First-principles data

Cu3LiMn5O12 (I212121) was studied in r2SCAN+U, where its V/N equals 10.2 Å3/atom.
The (100) surface of PbCrO4 (P21/c) (no spin) was studied in r2SCAN+rVV10, where its surface energy γ equals 0.40 J/m^2.
Fe2RhAl3 (C2/m) was studied in DFT (r2SCAN), where its heat of formation equals -0.51 eV atom⁻¹.
Ag2O2Te (P321) was studied in r2SCAN+rVV10, where its density equals 6.28 g/cm^3, its energy above the lowest-energy combination of other phases equals 222 meV atom⁻¹ and its cohesive energy (E_coh) equals 3.36 eV atom⁻¹.
The (031) surface of CsTi3Bi3 (Immm) was studied in DFT (r2SCAN), where its surface energy γ equals 0.38 J/m^2.
Br2Sr (Pnma) was studied in DFT (r2SCAN), where its theoretical E_g equals 5.15 eV.
Within DFT (r2SCAN), the (001) surface of Ti3Mo13 (Amm2) is found to have a surface energy γ of 2.84 J/m^2.
The (110) surface plane of CuIn5S8 (F-43m) was studied in r2SCAN+rVV10, where its surface energy γ equals 0.62 J/m^2.
Within DFT (r2SCAN), Ba3HfO5 (Amm2) is found to have a density of 6.89 g/cm^3, an energy above the lowest-energy combination of other phases of 12 meV atom⁻¹ and a cohesive energy (E_coh) of 6.23 eV atom⁻¹.
Experimentally, Ni2O4Si (olivine, Pnma) has a density of 4.917 g/cm³ (298 K, X-ray diffraction). Within r2SCAN+U, Ni2O4Si (P63mc) is found to have a density of 5.12 g/cm^3 and an energy above the lowest-energy combination of other phases of 25 meV atom⁻¹.
Within r2SCAN+rVV10, SeTa (I4/mmm) is found to have a density of 10.18 g/cm^3, an energy above the lowest-energy combination of other phases of 310 meV atom⁻¹, a cohesive energy (E_coh) of 5.96 eV atom⁻¹ and a DOS at the Fermi level of 0.71 per eV per atom.
AgFeNiO5Sn (Pmn21) was studied in r2SCAN+U, where its theoretical E_g equals 1.64 eV.
Ge5Mn3Zn2 (Amm2) was studied in DFT (r2SCAN), where its net spin moment equals 0.10 Bohr magnetons per atom.
When HgSe (F-43m) is measured, the volume is 28.15 Å³/atom (diffraction). wurtzite HgSe was studied in r2SCAN+rVV10, where its V/N equals 29.0 Å3/atom.
Mo4Se14Zr3 (P312) was studied in hybrid DFT (HSE06), where its theoretical E_g equals 0.73 eV.
Within r2SCAN+rVV10, C2O6Zr (Fdd2) is found to have a theoretical E_g of 4.37 eV.